{"formula": "NaO", "sg": "P63/mmc, No. 194", "xc": "HISS", "theoretical bandgap energy [eV]": 5.02}
{"formula": "Cd2HgS2Se", "sg": "Cmc21, No. 36", "xc": "HSE", "theoretical bandgap energy [eV]": 1.35}
{"formula": "Ni3In", "sg": "P63/mmc, No. 194", "case": "(10-10) slab, thickness t = 13.7 Å", "xc": "HSE", "theoretical bandgap energy [eV]": 0.00, "measured": "bulk Ni3In (P63/mmc): band gap = 0 eV (a metal, no gap)"}
{"formula": "Ti3B4", "sg": "Immm", "case": "(100) surface, 6.0 Å film", "xc": "MS-PBEl", "theoretical bandgap energy [eV]": 0.00}
{"formula": "TiTe5", "sg": "Cmcm, No. 63", "xc": "rVV10", "theoretical bandgap energy [eV]": 0.00}
{"formula": "Ru3Co2RhAl6", "sg": "Cmmm", "xc": "r²SCAN", "theoretical bandgap energy [eV]": 0.00}
{"formula": "Y2Sc4AsS5", "sg": "P1, No. 1", "xc": "GGA-PBEsol", "theoretical bandgap energy [eV]": 0.00}
{"formula": "RbMgCrBr6", "sg": "P312, No. 149", "case": "(11-20) slab, thickness t = 13.3 Å", "xc": "HISS", "theoretical bandgap energy [eV]": 2.99}
{"formula": "InAlTe3", "sg": "R3m, No. 160", "xc": "HSE12", "theoretical bandgap energy [eV]": 0.00}
{"formula": "V2NbTa2C5", "sg": "I4/mmm", "case": "(110) surface, 8.7 Å film", "xc": "r²SCAN", "theoretical bandgap energy [eV]": 0.00}
{"formula": "Sc3RuPd2", "sg": "P4/mmm, No. 123", "xc": "GGA-PBEsol", "theoretical bandgap energy [eV]": 0.00}
{"formula": "MgNi5", "case": "(010) film, about 11 Å thick", "xc": "PBEsol+SOC", "theoretical bandgap energy [eV]": 0.00}